Simulation summary

formula; symmetry; system; experiment; functional; remark; result
rhombohedral MgZnO2; R-3m; -; -; PBEsol; -; total-energy difference E − E_Amm2 3.07 meV/atom
cubic MnFeNi6; Fm-3m; (001)-plane biaxial strain: -2.25%; -; MEAM (force field); -; "strain energy Es 8.277 meV/atom; average in-plane stress (σxx + σyy)/2 (tensile > 0) -5.440 GPa"
orthorhombic Ta3WO8; Immm; under 20 GPa; -; r²SCAN+rVV10; -; density of states within about 0.4 eV of the Fermi energy 0.374 states/eV per atom
L10 FePt; P4/mmm; under 20 GPa; FePt (P4/mmm) at ambient pressure: volume = 13.80 Å³/atom (diffraction); CHGNet 0.3.0 (machine-learned potential); -; average volume per atom 12.1 A^3/atom
orthorhombic Ge2N2O; Cmc21; (001)-plane biaxial strain: +1%; -; LDA; -; "harmonic average of the effective mass of holes over crystal directions 1.655 m0; strain energy Es 1.365 meV/atom; average in-plane stress (σxx + σyy)/2 (tensile > 0) 1.861 GPa"
L12 Ni3Fe; Pm-3m; -; saturation moment per atom = 1.22 μB (single crystal, 300 K, atomically ordered, volume magnetization); r2SCAN; -; net spin moment 1.31 μ_B/atom
tetragonal Ir2GeSi2; I4/mmm; (001)-plane biaxial strain: +1.5%; -; PBEsol; -; strain perpendicular to the (001) plane -1.326 %
cubic Ni4TiSiO8; F-43m; in the unit cell of Ni4TiGeO8; -; mBJ; -; highest spin moment of any atom 1.772 Bohr magnetons
rhombohedral BiRuO3; R3c; under uniaxial strain of -1.5% in the [0001] direction; -; MACE-MPA-0 (machine-learned potential); -; "strain energy Es 0.638 meV/atom; uniaxial stress σ (positive in tension) -1.106 GPa"
tetragonal CeCo2GeSi; I4mm; -; -; PBE; -; E_form -0.67 eV atom⁻¹
orthorhombic WRuIr2; Pmm2; -; -; PBEsol; -; longest Ir bond length in the first coordination shell 2.805 Å
layered LiCoO2; -; (11-20)-plane biaxial strain: -1%; -; BLYP; doubtful; harmonic average of the effective mass of holes over crystal directions 4.088 m0
orthorhombic BaCa2Bi2; Cmc21; -; -; HSE06; doubtful: the step to a band edge, which was taken from another method's bands, may not hold here; calculated lowest direct band-gap energy E_dir 0.324 eV
tetragonal Cd2SSe; P-4m2; biaxially strained by +3% in the (001) plane, cell otherwise fixed; -; PBEsol; without LO-TO splitting; top zone-centre optical mode 226 1/cm
cubic MgAgInSn; F-43m; -; -; PBEsol; -; "theoretical density 6.874 g cm⁻³; mean distance to the closest neighbouring atom 3.061 Å; length of lattice vector a 7.070 Å; average distance from the In site to its 8 nearest neighbors 3.061 Å"
orthorhombic CaPbHf2O6; Amm2; -; -; SevenNet-0 (machine-learned potential); -; average volume per atom 13.9 A^3/atom